DFT results

Compound  Symmetry  System  Theory  Remark  Maximum zone-center phonon frequency (no LO-TO splitting) [cm⁻¹]  expt.
In3GaAlSb5  R3m  -  MACE-MPA-0+D3(BJ) (machine-learned potential)  without LO-TO splitting  300  -
GeSiC2  P-6m2  -1% uniaxial strain along [0001]  PBE+D3(BJ)  without LO-TO splitting  922  -
magnesium metasilicate ilmenite  -  -  GGA-PBEsol  without LO-TO splitting  776  highest zone-centre phonon = 802 cm⁻¹ (powder, 293 K, Raman spectroscopy)
α-TiNBr  Pmmn  +1.5% biaxial strain in the (001) plane, other dimensions held  PET-OMAD-S+D3(BJ) (machine-learned potential)  without LO-TO splitting  605  -
MnCo  P-6m2  -  GGA-PBEsol  without LO-TO splitting  323  -
RuCo2NiSi8  C2/m  -  GFN1-xTB (tight binding)  without LO-TO splitting  379  -
Ba2ZrTe4  I4/mmm  -  WC  without LO-TO splitting  221  -
AlBN2  P3m1  +2.25% shear deformation between [1-100] and [11-20]  GGA-PBE  without LO-TO splitting  1004  -
Cd2WC2  Imm2  -  MACE-MPA-0 (machine-learned potential)  doubtful: it relaxed to a cell whose proportions differ from the given one's by over 8%; without LO-TO splitting  514  -
fluorite-type cobalt disilicide  -  -2% (001) biaxial strain  PW91  without LO-TO splitting  359  -
Li2CdPb  Fm-3m  -  GGA-PBEsol  without LO-TO splitting  290  -
B2 nickel monoaluminide  -  -1% [111] uniaxial strain  EAM (force field)  without LO-TO splitting  287  -
Hf2W2N5  C2/m  -  PET-OMat-S (machine-learned potential)  without LO-TO splitting  668  -
BeTeO4  I-4  +3.6% shear deformation between [100] and [001]  r2SCAN meta-GGA  without LO-TO splitting  846  -
ordered Mg2Si0.5Ge0.5  R-3m  +1.6% (0001) biaxial strain  GGA-PBE  without LO-TO splitting  280  -
Si2CGe  P3m1  -  r2SCAN meta-GGA  without LO-TO splitting  720  -